TASK run on vacancy-ordered double perovskite rubidium hexachlorostannate, +2% uniaxial strain along [001], other dimensions held finished: theoretical smallest direct gap = 3.812 eV [lab value: unstrained Rb2SnCl6 (Fm-3m): optical gap = 4.42 eV (powder, diffuse reflectance)]
rev-vdW-DF2 run on CdZn4Se5 (space group R3m), -1.5% biaxial strain in the (0001) plane finished: theoretical smallest direct gap = 0.680 eV [lab value: Cd0.2Zn0.8Se (alloy, zincblende, F-43m): band gap = 2.37 eV (film, 300 K, spectroscopic ellipsometry)]
rev-vdW-DF2 run on LuBiO3 (space group R-3), on the lattice of LaBiO3 finished: theoretical smallest direct gap = 2.996 eV
AM05 run on Rb3TeF (space group Pm-3m), +3% biaxial strain in the (001) plane finished: theoretical smallest direct gap = 1.879 eV
PBE0 run on NaAgC2 (space group P4/mmm) finished: theoretical smallest direct gap = 3.499 eV, shear modulus (Hill average) = 18.89 GPa, Young's modulus (Hill average) = 48.62 GPa, elastic constant C11 = 40.46 GPa, elastic constant C12 = 11.17 GPa, elastic constant C13 = 3.33 GPa
r2SCAN+rVV10+SOC run on Sn3TeSe5 (space group R3), -0.75% biaxial strain in the (0001) plane finished: theoretical smallest direct gap = 0.754 eV
DFT (LDA) run on Ba2AuN (space group R-3m) finished: theoretical smallest direct gap = 0.564 eV
HISS run on HgGaAlS3Se (space group P1), -3% biaxial strain in the (010) plane, other dimensions held finished: theoretical smallest direct gap = 3.092 eV
HLE17 run on InAu2AsSe4 (space group P1) finished: theoretical smallest direct gap = 1.417 eV
DFT-HSE06 run on stannite Cu2ZnSiTe4, +2.4% biaxial strain in the (100) plane finished: theoretical smallest direct gap = 1.042 eV [lab value: unstrained Cu2ZnSiTe4 (stannite, I-42m): band gap = 1.47 eV (300 K, direct)]
LDA (VWN) run on ordered Ge0.5Si0.5C (space group P-4m2), +3% biaxial strain in the (001) plane finished: theoretical smallest direct gap = 1.733 eV
B3LYP run on Sr2LaTaO6 (space group R-3), on the lattice of Ba2LaTaO6 finished: theoretical smallest direct gap = 5.675 eV
DFT-HSE06 run on ordered Sc0.75Al0.25N (space group Cmmm), -1.5% biaxial strain in the (001) plane, other dimensions held finished: theoretical smallest direct gap = 1.200 eV
PBE0+SOC run on Ca3SnF2 (space group Cmcm), +1.6% biaxial strain in the (001) plane, other dimensions held finished: theoretical smallest direct gap = 2.033 eV
DD-r2SCANH run on BaCdTiSe4 (space group P4/nbm), on the lattice of BaZnTiSe4 finished: theoretical smallest direct gap = 3.178 eV
DFT-HSE06 run on Mg2Si2PSbAs2 (space group C2) finished: theoretical smallest direct gap = 1.574 eV